ordered Cd0.5Zn0.5Te0.5S0.5 (R3m) by r²SCAN+rVV10 => bulk modulus 57 GPa
PrPd2Ga (Pnma) by r2SCAN meta-GGA => volume 19.4 Å³/atom
HoRhGe (Pnma) by r2SCAN meta-GGA => bulk modulus 132 GPa
CaZrN2 (R-3m) by evGW0 => theoretical band gap 1.53 eV
Rh3Te2 (Cmcm), (111) surface by r2SCAN meta-GGA (remark: perhaps lowered by a distortion) => surface energy 0.89 J/m2
MnNb2O6 (Pbcn) by r²SCAN+U => magnetic moment 0.00 μB/atom
double perovskite Ba2NiWO6, temperature: 300, mass of: W, mass: 58.7 by Boltzmann equation in r²SCAN+U, with W's mass set to 58.7 => mean width of the phonons, as a share of their frequency, at 300 K by the Boltzmann equation in r2SCAN+U, with one element's mass changed 1.43 %, share of the lattice thermal conductivity that is tunnelling between modes at 300 K by the Boltzmann equation in r2SCAN+U, with one element's mass changed 4.00 %, share of the heat-carrying phonons' scattering that is by four-phonon collisions at 300 K by the Boltzmann equation in r2SCAN+U, with one element's mass changed 6.9 %, free path beyond which half of the heat is carried at 300 K by the Boltzmann equation in r2SCAN+U, with one element's mass changed 30.1 nm
Pb7SnTe8 (Fm-3m) by HSE06 with independent particles, at long wavelengths => long-wave birefringence by independent particles on HSE06's bands 0.000, long-wave refractive index by independent particles on HSE06's bands 4.65
Cu2Ge3O8 (C2/m) by r²SCAN+U => shear modulus 79 GPa, Young's modulus 205 GPa
Ti2PTe2 (R-3m), (0001) surface by r²SCAN+rVV10 => work function 5.09 eV
tetragonal BaO2, gap: own, wavelength: 589, thickness: 500 by r²SCAN with independent particles and r²SCANh's gap, at long wavelengths => long-wave refractive index by independent particles 1.829, long-wave birefringence by independent particles 0.130 [expt.: refractive index 1.775 (at 589 nm, middle principal value)]
As2S5 (P21/c), (110) surface by r²SCAN+rVV10 => surface energy 0.15 J/m2
double perovskite Ca2AlNbO6 by r2SCAN meta-GGA => lattice thermal conductivity in its best direction at 300 K by the Boltzmann equation in r2SCAN 7.10 W/(m K)
Li5AsS4Br2 (Amm2) by r2SCAN meta-GGA => electronic permittivity by r2SCAN 3.96
AgCu2SbTe4 (I-4) by HSEsol => theoretical band gap 0.00 eV
CsTe2O6 (R-3m) by HSE06 with spin-orbit coupling => theoretical band gap 1.59 eV [expt.: band gap 1.36 eV (powder, diffuse reflectance)]